When SrPtSi2 [R-3m] is calculated with r²SCAN, the ρ_calc is 6.798 g/cm3, the mean nearest-neighbor separation is 2.652 angstrom, the lattice parameter a is 4.104 angstrom, the unit-cell edge length c is 17.02 angstrom and the mean distance d_avg of the 6 nearest atoms from the Si site is 2.628 angstrom.

We ran HSE on tetragonal Ca4BiTe2Br [I4/mmm, No. 139] and found that its ρ_calc is 4.508 g/cm3, its mean nearest-neighbor separation is 3.146 angstrom, its lattice parameter a is 6.343 angstrom, its unit-cell edge length c is 12.90 angstrom and its average nearest-neighbor distance around Ca (CN = 6) is 3.190 angstrom.

We ran GGA-PBEsol on VAu2 [Immm] (remark: not the ground state) and found that its ρ_calc is 15.48 g/cm3, its mean nearest-neighbor separation is 2.747 angstrom, its lattice parameter a is 3.217 angstrom, its b-axis length is 3.524 angstrom, its unit-cell edge length c is 8.420 angstrom and its mean distance d_avg of the 12 nearest atoms from the Au site is 2.852 angstrom.

We ran r²SCAN on K5RbTe2F2 [I4/mmm] and found that its ρ_calc is 3.193 g/cm3, its mean nearest-neighbor separation is 2.859 angstrom, its lattice parameter a is 7.482 angstrom, its unit-cell edge length c is 10.67 angstrom, its average nearest-neighbor distance around Rb (CN = 2) is 2.740 angstrom and its average nearest-neighbor distance around K (CN = 2) is 2.636 angstrom.

When rhombohedral KInS2 [R3m, No. 160] is calculated with r²SCAN, the ρ_calc is 3.761 g/cm3, the mean nearest-neighbor separation is 2.787 angstrom, the lattice parameter a is 3.881 angstrom, the unit-cell edge length c is 22.14 angstrom and the mean distance d_avg of the 6 nearest atoms from the K site is 3.176 angstrom.

When cubic LuCu4In [F-43m, No. 216] (biaxially strained by +1.2% in the (001) plane) is calculated with r²SCAN, the ρ_calc is 9.939 g/cm3, the mean nearest-neighbor separation is 2.647 angstrom, the shortest Lu–X distance (X in the first shell) is 2.936 angstrom, the maximum distance from Lu to its first-shell neighbors is 3.091 angstrom and the lattice strain Δd/d0 of the (001) planes is -1.048 %.

When γ-CuI [F-43m] is calculated with HSE, the ρ_calc is 5.591 g/cm3, the mean nearest-neighbor separation is 2.639 angstrom, the lattice parameter a is 6.094 angstrom and the mean distance d_avg of the 4 nearest atoms from the I site is 2.639 angstrom. Experiment gives it a density of 5.68 g/cm³ (marshite, γ, sphalerite type) and a = 6.043 Å (sphalerite, 298 K).

When triclinic K3H3BrCl2I3 [P1, No. 1] is calculated with GGA-PBEsol, the ρ_calc is 2.479 g/cm3, the mean nearest-neighbor separation is 2.073 angstrom, the lattice parameter a is 6.686 angstrom, the unit-cell edge length c is 8.673 angstrom, the average Cl nearest-neighbor distance is 1.384 angstrom and the average Br nearest-neighbor distance is 1.552 angstrom.

We ran HSE on tetragonal NaCa2PO [P4/mmm, No. 123] and found that its ρ_calc is 2.642 g/cm3, its mean nearest-neighbor separation is 2.443 angstrom, its lattice parameter a is 4.639 angstrom, its unit-cell edge length c is 4.384 angstrom and its mean distance d_avg of the 12 nearest atoms from the P site is 3.221 angstrom.

When Zr4Bi3AsSe4 [Cm] is calculated with r²SCAN, the ρ_calc is 8.004 g/cm3, the mean nearest-neighbor separation is 2.739 angstrom, the lattice parameter a is 6.862 angstrom, the b-axis length is 13.16 angstrom, the unit-cell edge length c is 6.865 angstrom and the lattice parameter β (conventional cell) is 112.3 °.

When LaLu3Se4F4 [Imm2] is calculated with r²SCAN, the ρ_calc is 7.946 g/cm3, the mean nearest-neighbor separation is 2.503 angstrom, the lattice parameter a is 3.994 angstrom, the b-axis length is 16.00 angstrom, the unit-cell edge length c is 6.904 angstrom and the mean distance d_avg of the 12 nearest atoms from the Se site is 3.052 angstrom.

We ran r²SCAN on tetragonal RhCo5 [P4/mmm, No. 123] and found that its ρ_calc is 9.588 g/cm3, its mean nearest-neighbor separation is 2.487 angstrom, its lattice parameter a is 2.565 angstrom, its unit-cell edge length c is 10.47 angstrom and its mean distance d_avg of the 12 nearest atoms from the Co site is 2.521 angstrom.

We ran r²SCAN on CdIn2Se4 [P-42m] and found that its ρ_calc is 5.323 g/cm3, its mean nearest-neighbor separation is 2.618 angstrom, its lattice parameter a is 5.835 angstrom, its unit-cell edge length c is 6.029 angstrom and its mean distance d_avg of the 4 nearest atoms from the In site is 2.612 angstrom. In experiments on it, the density is 5.54 g/cm³ (tetragonal pseudocubic) and a = 5.814, c = 5.815 Å (300 K, powder X-ray diffraction).

When Mg2Cd2ZnSe5 [Imm2] is calculated with r²SCAN, the ρ_calc is 4.594 g/cm3, the mean nearest-neighbor separation is 2.559 angstrom, the lattice parameter a is 4.210 angstrom, the b-axis length is 4.214 angstrom, the unit-cell edge length c is 29.90 angstrom and the mean distance d_avg of the 4 nearest atoms from the Se site is 2.584 angstrom.

When rhombohedral CaPtAuIn [R3m, No. 160] is calculated with r²SCAN, the ρ_calc is 10.29 g/cm3, the mean nearest-neighbor separation is 2.792 angstrom, the lattice parameter a is 4.669 angstrom, the unit-cell edge length c is 14.02 angstrom and the mean distance d_avg of the 14 nearest atoms from the Ca site is 3.324 angstrom.

When monoclinic Mo2SSeTe2 [Pm, No. 6] is calculated with r2SCAN+rVV10, the ρ_calc is 6.762 g/cm3, the mean nearest-neighbor separation is 2.545 angstrom, the lattice parameter a is 6.148 angstrom, the b-axis length is 3.354 angstrom, the unit-cell edge length c is 6.649 angstrom and the lattice parameter β (conventional cell) is 91.30 °.

We ran r²SCAN on tetragonal La2Ru4ZnGe3 [P-4m2, No. 115] and found that its ρ_calc is 8.625 g/cm3, its mean nearest-neighbor separation is 2.629 angstrom, its lattice parameter a is 4.353 angstrom, its unit-cell edge length c is 9.810 angstrom and its first-shell ⟨d⟩ at the Ru site is 2.488 angstrom.

We ran HSE on SrCa4CdTe6 [C2/m] and found that its ρ_calc is 4.773 g/cm3, its mean nearest-neighbor separation is 3.130 angstrom, its lattice parameter a is 7.798 angstrom, its b-axis length is 13.62 angstrom, its unit-cell edge length c is 7.796 angstrom and its lattice parameter β (conventional cell) is 108.9 °.

When L21 TiCu2In is calculated with r²SCAN, the ρ_calc is 8.083 g/cm3, the mean nearest-neighbor separation is 2.684 angstrom, the lattice parameter a is 6.198 angstrom and the mean distance d_avg of the 8 nearest atoms from the In site is 2.684 angstrom. When it is measured, a = 6.222 Å (Cu2MnAl type).

We ran GGA-PBEsol on BeZnSeTe [R3m] and found that its ρ_calc is 5.267 g/cm3, its mean nearest-neighbor separation is 2.324 angstrom, its lattice parameter a is 3.976 angstrom, its unit-cell edge length c is 19.41 angstrom and its mean distance d_avg of the 4 nearest atoms from the Be site is 2.378 angstrom.

We ran r²SCAN on cubic Be4Se3O [P-43m, No. 215] and found that its ρ_calc is 4.234 g/cm3, its mean nearest-neighbor separation is 1.948 angstrom, its lattice parameter a is 4.839 angstrom, its average nearest-neighbor distance around Se (CN = 4) is 2.218 angstrom and its average nearest-neighbor distance around O (CN = 4) is 1.786 angstrom.

We ran HSE on tetragonal K2MgPbTe4 [I-42m, No. 121] and found that its ρ_calc is 4.810 g/cm3, its mean nearest-neighbor separation is 3.060 angstrom, its lattice parameter a is 8.760 angstrom, its unit-cell edge length c is 7.378 angstrom and its mean distance d_avg of the 4 nearest atoms from the Pb site is 2.850 angstrom.

We ran r²SCAN on tetragonal Mg2TiCd [P4/mmm, No. 123] (remark: not the ground state) and found that its ρ_calc is 4.318 g/cm3, its mean nearest-neighbor separation is 3.047 angstrom, its lattice parameter a is 4.325 angstrom, its unit-cell edge length c is 4.295 angstrom and its mean distance d_avg of the 12 nearest atoms from the Cd site is 3.051 angstrom.

We ran r²SCAN on rhombohedral Al2B3P4Sb [R3m, No. 160] and found that its ρ_calc is 3.351 g/cm3, its mean nearest-neighbor separation is 2.117 angstrom, its lattice parameter a is 3.574 angstrom, its unit-cell edge length c is 44.62 angstrom and its mean distance d_avg of the 4 nearest atoms from the Sb site is 2.235 angstrom.